DFT results

| Crystal | Space group | System | Method | Remark | Highest-frequency Γ mode without LO–TO splitting [cm-1] | experimental value |
|---|---|---|---|---|---|---|
| trigonal Cr2MnSb3 | P-3m1 | - | SevenNet-0 (machine-learned potential) | without LO-TO splitting | 251 | - |
| trigonal MgZnSe2 | P3m1 | +1.6% equibiaxial strain in (0001) | PET-OMAD-S+D3(BJ) (machine-learned potential) | without LO-TO splitting | 298 | - |
| trigonal TiCrN | P3m1 | - | PBEsol | without LO-TO splitting | 642 | - |
| tetragonal Li3As | I4/mmm | keeping the Li3Sb lattice | optB88-vdW | without LO-TO splitting | 295 | - |
| tetragonal LiNb4O5F | P4/mmm | - | SevenNet-l3i5 (machine-learned potential) | without LO-TO splitting | 601 | - |
| B3 AlAs | - | - | GFN1-xTB (tight binding) | without LO-TO splitting | 338 | highest zone-centre phonon = 363 cm⁻¹ (zinc blende, Raman) |
| SnSSe | - | 2D slab | vdW-DF-C09 | without LO-TO splitting | 328 | - |
| zinc-blende ZnO | - | +1.5% equibiaxial strain in (111) | PET-OMat-S (machine-learned potential) | without LO-TO splitting | 351 | ZnO (P63mc): highest zone-centre phonon = 552 cm⁻¹ (the silent B1 mode, at 10 K, by inelastic neutron scattering, on a single crystal) |
| AlB2-type NbB2 | P6/mmm | - | LDA | without LO-TO splitting | 813 | - |
| orthorhombic Al3As2Sb | Imm2 | +2% [010] uniaxial strain, lateral dimensions fixed | MACE-MPA-0 (machine-learned potential) | without LO-TO splitting | 312 | - |
| hexagonal close-packed Zn | - | +0.75% equibiaxial strain in (11-20) | SevenNet-l3i5 (machine-learned potential) | without LO-TO splitting | 127 | unstrained Zn (hcp, P63/mmc): highest zone-centre phonon = 4.57 THz (80 K, Γ3+ mode) |
| C | - | sheet, -1% uniaxial strain in its plane, at right angles to a shortest lattice vector | AIREBO (force field) | without LO-TO splitting | 1850 | - |